Ba$_7$Sr$_2$CaO$_{10}$ (Pmm2) by a learned potential, harmonic, on a structure that the potential relaxed and DFT didn't => MLIP-predicted lowest ω$_{opt}$(Γ) (< 0 if imaginary) 32 cm-1, ω$_{max}$(Γ) (MLIP, no LO-TO splitting) 550 cm-1, lowest phonon frequency at cell-doubling wavevectors from a machine-learning potential (negative if imaginary) 16 cm-1, frequency of the most unstable phonon mode with a machine-learned interatomic potential (negative, or 0 if all modes are stable) 0 cm-1, highest phonon wavenumber calculated with a machine-learning force field 580 cm-1, average phonon frequency from a machine-learning interatomic potential 189 cm-1
WC-type niobium(III) nitride by isotropic Eliashberg theory in PBEsol => T$_c$ (isotropic Migdal–Eliashberg) 0.0 K; vs experimental value: NbN (phase not stated): superconducting temperature 16 K (approximate value)
Ba$_2$HgAs$_2$ (Pmmn) by DFT (r2SCAN) => V/N 33 Å³ per atom
CaB$_2$O$_4$ (calcium metaborate) (I$\bar{4}$) by hybrid DFT (HSE06) => calculated direct band gap 8.74 eV
NaBi(CO$_3$)$_2$ (C2/c) by hybrid DFT (HSE06) => V/N 13 Å³ per atom
ScAl(BO$_3$)$_2$ (R$\bar{3}$) by hybrid DFT (HSE06) => calculated energy band gap 6.4 eV
TbNi2CuSi6 (Cmcm) by DFT (r2SCAN) => V/N 14 Å³ per atom
K$_2$Ga$_2$O(BO$_3$)$_2$ (P321) by hybrid DFT (HSE06) => calculated direct band gap 5.76 eV
Pt$_4$In$_2$Si (P4/mmm) by a learned potential, on a structure that the potential relaxed and DFT didn't => mean atomic volume of the structure optimised with a machine-learned potential and not with DFT 16.22 Å³ per atom, formation energy from a machine-learning potential on its own relaxed structure without DFT relaxation -0.449 eV/atom, machine-learned force field energy above the hull of competing phases (MLFF-optimised geometry, not optimised by DFT) 138 meV/atom
NaCu$_3$S$_8$ (R$\bar{3}$) by r2SCAN, for the best-conducting or the mean polarisation => lowest plasmon resonance energy (max-conductivity or avg. polarization) 1.92 eV
PdTl (Pm$\bar{3}$m) by DFT (r2SCAN) => flat-surface absorptance averaged over the solar spectrum 35 %, quasi-static Q$_{LSPR}$ (−ε$_1$/ε$_2$) at 633 nm 0.82, reflectivity at 633 nm 69 %, visible light transmittance of a film 10 nm thick 33 %
AgSr$_2$BiS$_4$ (Cmmm) by DFT (r2SCAN) => total magnetic moment per atom 0.0 μ_B/atom
RbBF4 (I41/amd) by DFT (r2SCAN) => calculated energy band gap 8.8 eV
HfNbCS$_2$ (P3m1) by DFT (r2SCAN) => root mean square Fermi velocity 6.04 10⁵ m/s, average in-plane plasma frequency (r2SCAN) 4.66 eV
Rb$_2$KYF$_6$ (R$\bar{3}$) by DFT (r2SCAN) => V/N 20 Å³ per atom
BaAgP (P6$_3$/mmc) by DFT (r2SCAN) => total magnetic moment per atom 0.0 μ_B/atom
Ca$_2$MgAl$_3$ (R$\bar{3}$m) by r2SCAN, for the best-conducting or the mean polarisation => lowest plasmon resonance energy (max-conductivity or avg. polarization) 12.44 eV
Pb(SCN)Cl (Pnma) by DFT (r2SCAN) => V/N 21 Å³ per atom; vs experimental value: volume 20.74 Å³/atom (293 K, diffraction)
In$_2$Al$_2$AsP$_3$ (Pc) by hybrid DFT (HSE06) => calculated energy band gap 2.3 eV
Na$_2$W$_2$O$_7$ (disodium ditungstate) (Cmce) by r2SCAN+rVV10 => formation enthalpy -2.3 eV/atom; vs experimental value: formation enthalpy -574.8 kcal/mol (298 K)
Na$_3$YF$_6$ (trisodium yttrium hexafluoride) (Fm$\bar{3}$m) by DFT (r2SCAN) => high-frequency dielectric constant 1.87
In$_3$AlAs$_2$Te$_3$ (Cm) by r2SCAN with spin-orbit coupling => fraction of the CBM spin texture along a single axis (r2SCAN) 95 %, r2SCAN spin splitting at the conduction band minimum 12 meV, r²SCAN VB-edge uniaxial spin fraction 80 %, r2SCAN spin splitting at the valence band maximum 33 meV, α$_R$ (CBM, r2SCAN) 0.82 eV Å
GeAsSe (Pnna) by r2SCAN, of the electrons alone, at long wavelengths => refraction index 2.808, birefringence 0.545
PbB$_2$O$_4$ (lead metaborate) (Pbcn) by DFT (r2SCAN) => V/N 13 Å³ per atom